First-principles data

NbAsS [Immm], -3% [001] uniaxial strain by PBEsol+DMFT -> theoretical bandgap energy 0.00 eV
Ta2MoSi (tantalum molybdenum silicide) [Ama2] by r²SCAN+SOC (remark: doubtful: the average over energy may be far from the value at the Fermi level itself, and can even change the other way) -> electronic density of states near the Fermi level (within about 0.2 eV) 0.470 states/eV per atom
La2AsTe [P4/mmm] by SevenNet-0 (machine-learned potential) -> Hill shear modulus 20.74 GPa, Hill-averaged Young's modulus 55.36 GPa, stiffness matrix element C11 86.11 GPa, stiffness matrix element C12 62.99 GPa, stiffness matrix element C13 19.41 GPa, stiffness matrix element C33 127.2 GPa
BeZnS2 [R3m], +0.8% biaxial strain in the (0001) plane by DFT (r2SCAN) -> (0001) out-of-plane strain -0.396 %
1T-manganese diselenide [P-3m1], ε_biax = +0.75% in the (0001) plane by r²SCAN+rVV10+SOC -> electronic density of states near the Fermi level (within about 0.2 eV) 0.280 states/eV per atom, maximum local spin moment 3.460 Bohr magnetons, max. abs. orbital moment on a single atom 0.024 Bohr magnetons; vs experimental value: unstrained MnSe2 (pyrite, Pa-3): ordered moment 5 μB (for Mn)
Pt3S4O2 [R3] by r²SCAN+D3(BJ) (remark: doubtful) -> energy of mixing ΔE_mix (reference states: PtO2 and PtS2, both in space group P-3m1) 61.01 meV/atom
Ge2SiC [Pmm2], +3% biaxial (001) strain at constant perpendicular cell length by WC -> theoretical bandgap energy 0.00 eV
NbOIBr [P1] by rVV10 -> V/N 25.8 Å³/atom
ZrTi2InC (zirconium titanium indium carbide) [P4/mmm] by rev-vdW-DF2 -> formation enthalpy -0.58 eV/atom
chalcopyrite silver aluminium selenide by MS2 -> V/N 24.3 Å³/atom; vs experimental value: volume 23.83 Å³/atom (diffraction)
Sc2GeTe [R3m] by DFT-PBEsol -> bulk modulus 73 GPa
BeCu4S4Te [R3m] by PET-OMAD-S (machine-learned potential) -> V/N 17.5 Å³/atom
CNH6F [R3m], +1.5% biaxial strain in the (0001) plane by PET-OMAD-S+D3(BJ) (machine-learned potential) -> V/N 8.1 Å³/atom
phosphorus trifluoride (PF3) [Ama2], at 1 gigapascals by rVV10 -> frequency of the lowest Γ-point optical mode (negative values denote imaginary frequencies) 62.18 cm-1
Ba2MgTe2F2 [P-4m2] by hybrid DFT (HSE06) -> V/N 28.3 Å³/atom
Cu3AgSi2Se6 [P1] by DFT-PBEsol -> bulk modulus 71 GPa
PtNi3O6 (platinum nickel oxide) [R3], ε_biax = +1% in the (0001) plane by MACE-MPA-0 (machine-learned potential) -> strain energy Es 1.477 meV/atom, mean biaxial stress (tension positive) 2.290 GPa
YScN2 (yttrium scandium nitride) [Pmmn], ε_biax = +0.75% in the (001) plane by DFT-PBEsol -> V/N 12.9 Å³/atom
AlB2-type scandium diboride by DFT (LDA) -> formation enthalpy -0.92 eV/atom; vs experimental value: formation enthalpy -307 kJ/mol (AlB2 type, solution calorimetry)
Sr4SbPBr2 [I-4m2] by PET-OMAD-S (machine-learned potential) -> formation enthalpy -1.56 eV/atom
Sr2IrPtN2 [Pmmm] by MACE-MPA-0 (machine-learned potential) -> formation enthalpy -0.58 eV/atom
PtPdAgIn intermetallic [Pmmm] by hybrid DFT (HSE06) -> theoretical bandgap energy 0.00 eV
CsKSe (cesium potassium selenide) [P42/mmc] by hybrid DFT (HSE06) -> electron effective mass 0.35 m0
ZrWS2Te2 [P3m1], constrained to the TiWS2Te2 lattice by rVV10 -> theoretical bandgap energy 0.00 eV